Task: estimate the GLLB-SC result for Ba₂BiTaO₆ (C2/m) (+3% equibiaxial strain in (010)).
Answer: hole mass (harmonic mean over directions) 0.482 m_e

Task: estimate the r2SCAN result for GaAlBSb₃ (Cm).
Answer: formation energy 0.04 eV/atom

Task: estimate the HSE06 result for B₄BiAsSb₂ (Amm2) (-0.8% equibiaxial strain in (001)).
Answer: onset of strong absorption (10 per μm) 3.311 eV, reflectance at 589 nm 29.24 %, refractive index at 589 nm 3.355, extinction coefficient at 589 nm 0.025, refractive index at 193 nm 2.441 and extinction coefficient at 193 nm 3.235

Task: estimate the LDA result for CaYCu2Ga (Imm2).
Answer: density of states within about 0.2 eV of the Fermi level 0.510 states/eV per atom

Task: estimate the HSE06 result for MgPd2Zn (Pm-3m) (remark: doubtful: the k-mesh, or the interpolation on it, may be too coarse).
Answer: density of states within about 0.4 eV of the Fermi level 0.283 states/eV per atom

Q: What does MACE-MPA-0 (machine-learned potential) give for BaSrMnO₄ (I4mm)?
A: The volume is 14.6 Å³/atom.

Task: estimate the HSE06+D3 result for BNH₅I (Cmc2₁).
Answer: calculated smallest direct gap 5.688 eV and median energy of the optical transitions 9.199 eV

Q: What does SCAN+rVV10 give for strontium pyroniobate (C2/m)?
A: The volume is 17.6 Å³/atom.
When Sr2Nb2O7 (Cmc21) is measured, the volume is 13.58 Å³/atom (diffraction).

Q: What does r2SCAN give for AuTaBr₆ (R3̄) (external pressure of 4 GPa)?
A: The volume is 25.8 Å³/atom.

Task: estimate the HSE06 result for MgGeZnSe3 (P3m1) (on the lattice of MgSnZnSe3).
Answer: calculated smallest direct gap 1.627 eV

Q: What does PBEsol+SOC give for VPt (Pm3̄m) (at the lattice parameters of TiPt)?
A: The density of states within about 0.2 eV of the Fermi level is 1.723 states/eV per atom, the largest spin moment on one atom is 1.669 μB and the largest orbital moment on one atom, in size is 0.083 μB.

Task: estimate the LDA result for CuAuSn (I4/mmm) (+3% equibiaxial strain in (001)) (remark: doubtful).
Answer: energy relative to the unstrained cell 9.878 meV/atom

Task: estimate the HSE06+D3(BJ) result for ordered PtS₀.₂Se₀.₈Te (P3m1) (+1% biaxial (0001) strain at constant perpendicular cell length).
Answer: calculated band gap 0.00 eV

Task: estimate the r2SCAN result for SrMg₂Sb₂O₈ (R3̄).
Answer: hole mass (harmonic mean over directions) 2.637 m_e

Q: What does rVV10 give for As2SeSBr2 (Pm)?
A: The mean electron effective mass is 0.24 m_e.

Task: estimate the r2SCAN result for trizinc diantimonide (P3̄m1).
Answer: volume 22.1 Å³/atom

Task: estimate the PET-MAD-S 1.6+D3(BJ) (machine-learned potential) result for H₃CdSI₃ (P1).
Answer: shear modulus (Hill average) 4.48 GPa, Young's modulus (Hill average) 11.82 GPa and Poisson's ratio (Hill average) 0.319

Task: estimate the PBEsol result for ordered MgMnS₁.₅Te₀.₅ (R3m).
Answer: elastic constant C44 10.60 GPa, largest spin moment on one atom 4.329 μB, Poisson's ratio (Hill average) 0.378, longitudinal speed of sound in a polycrystal 4.728 km/s, transverse speed of sound in a polycrystal 2.094 km/s and elastic Debye temperature 243.3 K

Task: estimate the SevenNet-l3i5 (machine-learned potential) result for Ti₂Ta₂CoAl₇ (Imm2).
Answer: volume 15.4 Å³/atom

Task: estimate the MACE-MPA-0 (machine-learned potential) result for ordered Hf₀.₅Ti₀.₅CoB₃ (C2/m).
Answer: formation energy -0.71 eV/atom

Task: estimate the PBEsol result for wurtzite magnesium telluride.
Answer: hole mass (harmonic mean over directions) 0.443 m_e

Q: What does HISS give for CoNi₄Au₃ (Cmmm) (remark: doubtful: the cell isn't fully relaxed)?
A: The density of states within about 0.2 eV of the Fermi level is 0.279 states/eV per atom, the spin polarisation near the Fermi level is -4.65 % and the largest spin moment on one atom is 1.980 μB.

Q: What does AM05+SOC give for CoFeAl (I4mm)?
A: The net magnetic moment is 1.05 μB/atom.

Q: What does r2SCAN give for Mn₆CAs₂ (P3̄1m) (external pressure of 10 GPa) (remark: doubtful)?
A: The volume is 13.5 Å³/atom.

Q: What does PBEsol give for CoMn₃ (P4/nmm) (remark: doubtful)?
A: The formation energy is 0.01 eV/atom.

Q: What does vdW-DF give for La2Ir3InSi4 (P-4m2) (at 1.5 GPa) (remark: doubtful)?
A: The density of states within about 0.2 eV of the Fermi level is 0.616 states/eV per atom.

Task: estimate the RPA@r²SCAN result for V₆Ga₂C (P4/mmm).
Answer: formation energy -0.33 eV/atom

Q: What does PET-OMat-S (machine-learned potential) give for La₂RhCuB₂N₂ (P4̄m2)?
A: The formation energy is -0.99 eV/atom.

Task: estimate the r2SCAN result for Cd₄MnS₄Se (I4̄) (without spin polarization).
Answer: energy relative to the ferromagnetic start 3409 meV per Mn atom

Q: What does r2SCAN give for ScPt₆Ag (P4/mmm)?
A: The bulk modulus is 218 GPa.

Q: What does r²SCAN+D3(BJ) give for SbAs₅S₃Se₆ (Cm) (ε = +3% along [100], all other strain components zero)?
A: The mean distance to the nearest neighbour is 2.455 Å, the shortest distance from S to its first shell of neighbours is 2.349 Å and the longest distance from S to its first shell of neighbours is 3.121 Å.

Task: estimate the AM05+SOC result for ScFeSb (P6₃mc).
Answer: net magnetic moment 0.46 μB/atom